Simulation summary

[HSE06] ordered Sc2Se0.5S2.5 (space group Pm): theoretical VBM–CBM gap = 2.31 eV
[PBEsol] Sc2PN (space group P4/mmm), at 1.5 GPa: N(E) within ~0.2 eV of E_F = 0.080 states/eV per atom
[AM05] Cu2AgSn2 (space group P-3m1): V/N = 18.4 Å^3/atom
[r²SCAN+SOC] ordered SrMgAuSi1.5Ge0.5 (space group C2): V/N = 20.7 Å^3/atom
[PBEsol] Al6PAs5 (space group C222), -0.75% biaxial strain in the (001) plane (remark: without LO-TO splitting): highest Γ-point phonon frequency = 417 cm⁻¹
[PBEsol] Ca4PdPtAu2P4 (space group Imm2): polycrystalline shear modulus in the Voigt-Reuss-Hill approximation = 41.14 GPa, VRH-averaged elastic modulus E = 106.5 GPa, maximum phonon frequency at Γ (simulation cell) = 366.6 cm⁻¹, ΔE_mix vs. P-6m2 Ca2PdAuP2 and P-6m2 Ca2PtAuP2 = -1.306 meV per atom, Poisson's ratio (Voigt–Reuss–Hill average) = 0.294, longitudinal wave velocity of the polycrystalline aggregate = 4.555 km s⁻¹
[HSE06] ordered Mg0.25Zn0.25Cd0.5Te (space group Pm): V/N = 33.2 Å^3/atom
[PBEsol] C54 TiGe2 (space group Fddd), -2% biaxial strain in the (100) plane: lowest optical-branch frequency at the BZ center (negative for an imaginary mode) = 91.73 cm⁻¹
[PBEsol] ordered Ta0.5Nb0.5P (space group Pmm2), +0.75% biaxial strain in the (010) plane: V/N = 15.6 Å^3/atom
[HLE17] GaAl2As3 (space group P31m), on the lattice of GaAl2P3: theoretical minimum direct band gap = 2.090 eV
[HSE06] Ag, -0.8% uniaxial strain along [111]: N(E) within ~0.2 eV of E_F = 0.233 states/eV per atom, average electron speed at the Fermi level = 16.24 10⁵ m/s
[HSE06] KAlSiO4 (space group I-4), +3.6% biaxial strain in the (110) plane, other dimensions held: theoretical minimum direct band gap = 5.997 eV
[r²SCAN+SOC] L12 Pt3In (space group Pm-3m), +3.6% uniaxial strain along [001], other dimensions held: N(E) within ~0.2 eV of E_F = 0.723 states/eV per atom, average electron speed at the Fermi level = 3.424 10⁵ m/s, E_strained − E_unstrained = 17.62 meV per atom, uniaxial stress (tension positive) = 9.253 GPa
[HSE06] ordered MgSi0.5Ge0.5Se3 (space group R3) (remark: doubtful): conduction-band effective mass = 0.11 m₀
[r2SCAN] MnCo (space group Pmma), -0.5% biaxial strain in the (001) plane: theoretical VBM–CBM gap = 0.00 eV
[PET-OMAD-S (machine-learned potential)] MgScNO (space group P4/mmm): V/N = 10.5 Å^3/atom
[LAK] HfV2Al3In (space group Fmm2) (remark: doubtful: it includes the strain energy of another functional's geometry): ΔE_mix vs. I4/mmm HfV2In4 and I4/mmm HfV2Al4 = 36.68 meV per atom
[r²SCAN+SOC] ordered Ba0.5Ca0.5AgAs0.5P0.5 (space group C2/m) (remark: doubtful: it includes the strain energy of another functional's geometry): formation energy from the elements = -0.89 eV per atom
[r2SCAN] cotunnite-type ZrO2: density = 6.744 g/cm³, average nearest-neighbor distance = 2.151 Å, lattice parameter along the a axis = 5.577 Å, lattice parameter b = 3.350 Å, c-axis lattice parameter = 6.497 Å, mean bond length at the Zr site for 9-fold coordination = 2.279 Å; vs experiment: ZrO2 (phase not stated): density = 5.9 g/cm³
[PBEsol+DMFT] Ta5V (space group P4/mmm): largest persistent d-electron local moment in the paramagnet = 0.551 μ_B, largest instantaneous d-shell moment m_inst = 1.930 μ_B, effective mass enhancement = 1.145
[HSE06] Mn6Bi3SeS2 (space group C2/m): formation energy from the elements = -0.50 eV per atom
[PET-OMat-S (machine-learned potential)] In4GaAsP4 (space group R3m): single-crystal elastic constant C44 = 28.05 GPa, Poisson's ratio (Voigt–Reuss–Hill average) = 0.271, empirically predicted hardness H_V = 4.735 GPa, longitudinal wave velocity of the polycrystalline aggregate = 4.626 km s⁻¹, polycrystalline transverse sound velocity = 2.594 km s⁻¹, elastic-constant Debye temperature T_D = 290.4 K
[PET-OMat-S (machine-learned potential)] Y10PN (space group P2/m), +3% biaxial strain in the (001) plane: V/N = 30.0 Å^3/atom
[HSE06] SnSe (space group Cmc2_1): theoretical minimum direct band gap = 1.109 eV; vs experiment: SnSe (orthorhombic layered Pmcn, Pnma): smallest direct gap = 1.05 eV (300 K, polarised white-light reflection/transmission)
[PET-MAD-S 1.6 (machine-learned potential)] ordered Cd0.25Hg0.75Te (space group R3m), at 1 GPa (remark: without LO-TO splitting): highest Γ-point phonon frequency = 152 cm⁻¹
[r2SCAN] NaRb2TeF (space group P4/mmm): formation energy from the elements = -1.81 eV per atom
[PBEsol] K2CdF6 (space group Fm-3m) (remark: doubtful: a missing or small moment may come from starting with too little spin, or none): N(E) within ~0.2 eV of E_F = 0.889 states/eV per atom
[r2SCAN] ordered CeMnSi0.25Ge0.75 (space group I4mm), at 15 GPa: volumetric strain = -11.81 %
[LDA] ScSb (space group P6_3/mmc), at 1 GPa: V/N = 24.1 Å^3/atom; vs experiment: ScSb (Fm-3m) at ambient pressure: volume = 24.87 Å³/atom (diffraction)
[MACE-MPA-0 (machine-learned potential)] GaBP2 (space group R3m), +0.5% biaxial strain in the (10-10) plane: V/N = 15.9 Å^3/atom
[r²SCAN+rVV10] Pb2Cd2S3Te (space group Pm): V/N = 29.5 Å^3/atom
[HSE06] BiO2 (space group C2/c): lowest optical-branch frequency at the BZ center (negative for an imaginary mode) = 57.96 cm⁻¹